DFT results

DFT-LDA gives tetragonal BaAg₂GeSe₄ [I4̄2m, #121] (in the unit cell of BaAg₂SiSe₄) a near-Fermi-level density of states (DOS, window half-width ≈ 0.2 eV) of 0.016 states/eV per atom.
GW (G₀W₀@r2SCAN) predicts that triclinic CuAgZnBr₄ [P1, #1] has a theoretical band gap of 2.68 eV.
LDA+U gives 1T-Gd₂CCl₂ a volume of 21.4 Å3/atom. In experiments on it, the volume is 23.20 Å³/atom (diffraction).
mBJ predicts that Ca2LaInS4 [P2/m] (+1.2% biaxial strain in the (001) plane) has a theoretical E_g (direct) of 0.529 eV.
GGA-PBEsol predicts that hexagonal YAl₂Ga₆ [P6/mmm, #191] (remark: doubtful: the k-mesh, or the interpolation on it, may be too coarse) has a near-Fermi-level density of states (DOS, window half-width ≈ 0.2 eV) of 0.389 states/eV per atom.
GGA-PBEsol gives Ca10N4SeS3 [P1] a G_VRH of 32.91 GPa, an isotropic Young's modulus in the Voigt–Reuss–Hill (VRH) scheme of 84.16 GPa, an isotropic Poisson ratio (VRH) of 0.278, a longitudinal sound speed in the polycrystalline material of 6.120 km/s and a polycrystalline shear wave velocity of 3.392 km/s.
HSE06+D3(BJ) gives triclinic C₃H₆Cl₆Si₃ [P1̄, #2] (under 1 GPa) (remark: doubtful: the cell isn't fully relaxed) a theoretical band gap of 6.54 eV.
WC gives cubic TiOsFeAl [F4̄3m, #216] (+3.6% biaxial strain parallel to (001)) a near-Fermi-level density of states (DOS, window half-width ≈ 0.2 eV) of 0.764 states/eV per atom, an average electron speed at the Fermi level of 2.525 10⁵ m/s, a spin polarisation near the Fermi level of -72.49 % and a largest single-site spin moment (m_max) of 1.053 μ_B.
r²SCAN predicts that orthorhombic AlBiS [Cmc2₁, #36] has a volume of 27.6 Å3/atom.
HSE predicts that orthorhombic Ba₂ZnAsSb [Cmc2₁, #36] (in the unit cell of Sr₂ZnAsSb) has a theoretical E_g (direct) of 1.100 eV.
HSE predicts that monoclinic K₂ZrTiO₆ [Cm, #8] (+0.8% [100] uniaxial strain) has a volume of 13.4 Å3/atom.
CHGNet 0.3.0 (machine-learned potential) gives tetragonal FeF₂ (iron difluoride) [I4/mmm, #139] a volume of 11.5 Å3/atom. In the lab, FeF2 (P42/mnm) shows a volume of 12.16 Å³/atom (diffraction).
HSE gives orthorhombic CaPtAl₂ [Cmcm, #63] a near-Fermi-level density of states (DOS, window half-width ≈ 0.2 eV) of 0.365 states/eV per atom.
GGA-PBEsol predicts that monoclinic Mn₅Pt [C2/m, #12] (remark: doubtful) has a longitudinal sound speed in the polycrystalline material of 5.484 km/s, a polycrystalline shear wave velocity of 3.329 km/s and a Debye temperature from elastic constants of 481.8 K.
TPSS predicts that cubic TiWCo₆ [Fm3̄m, #225] has a near-Fermi-level density of states (DOS, window half-width ≈ 0.2 eV) of 0.824 states/eV per atom.
r²SCAN gives tetragonal Pb₂Cd₃SeTe₄ [I4mm, #107] an enthalpy of formation of -0.44 eV atom⁻¹.
GW (G₀W₀@HSE06) gives C20H10N2 [P-1] (at 6 GPa) a theoretical band gap of 1.88 eV.
MACE-MPA-0 (machine-learned potential) predicts that cubic La₆C₂SnSb [Fm3̄m, #225] (remark: without LO-TO splitting) has a highest phonon wavenumber at q = 0 (without LO–TO splitting) of 299 cm-1.
HSE predicts that rhombohedral BN (boron nitride) [R3m, #160] has a theoretical E_g (direct) of 8.986 eV. When BN (hexagonal (h-BN), P63/mmc) is measured, the smallest direct gap is 6.45 eV (film, doped, 300 K, photocurrent excitation spectroscopy).
HSE predicts that CsScHgF6 [P312] has a theoretical E_g (direct) of 5.401 eV.
TPSS predicts that cubic TiNbZn₄ [F4̄3m, #216] (-4.5% biaxial strain parallel to (001)) has a near-Fermi-level density of states (DOS, window half-width ≈ 0.2 eV) of 0.970 states/eV per atom.
MS0 gives In2C3N6 [C2/m] a theoretical band gap of 1.59 eV.
EAM (force field) gives tetragonal PtCo₈ [I4/mmm, #139] a lowest zone-center optical phonon frequency (negative if imaginary) of 119.5 cm-1.
optB88-vdW gives tetragonal FeSbO₄ (ferric antimonate) [I4₁md, #109] (+2.4% biaxial strain parallel to (001)) a largest single-site spin moment (m_max) of 3.867 μ_B.
r²SCAN gives tetragonal MgCdZn₂S₄ [I4̄2m, #121] (+2.25% biaxial strain parallel to (001)) an effective mass of electrons of 0.21 m_e.
MACE-MPA-0+D3(BJ) (machine-learned potential) gives trigonal KIrS₂ [P3̄m1, #164] a bulk modulus B of 71 GPa.
DFT-LDA predicts that trigonal MoSeTe [P3̄m1, #164] (remark: doubtful: it includes the strain energy of another functional's geometry) has an enthalpy of formation of -0.44 eV atom⁻¹.
AM05 gives hexagonal Li₃N (trilithium nitride) [P6/mmm, #191] (-1% biaxial strain parallel to (0001)) (remark: doubtful) a mean clamped-ion dielectric constant of 5.939 and a n_avg (long-wavelength limit, mean over directions) of 2.437. When unstrained Li3N (P6/mmm) is measured, the refractive index is 2.12 (at 589 nm).
GGA-PBEsol gives trigonal CaMgPd₂Si₂ [P3̄m1, #164] (remark: without LO-TO splitting) a highest phonon wavenumber at q = 0 (without LO–TO splitting) of 327 cm-1.
optB88-vdW predicts that In2PSb [P-4m2] (at 1.5 GPa) has a theoretical band gap of 0.00 eV.
MACE-MPA-0 (machine-learned potential) gives rock-salt InAs [Fm-3m] (at 1 GPa) a bulk modulus B of 71 GPa. As measured, InAs (rock-salt, Fm-3m) has a bulk modulus of 40.6 GPa (high-pressure phase, extrapolated to zero pressure, EDXD).
r2SCAN+SOC predicts that monoclinic Pb₃Zn₄Te₇ [Cm, #8] (remark: doubtful: it includes the strain energy of another functional's geometry) has an enthalpy of formation of -0.37 eV atom⁻¹.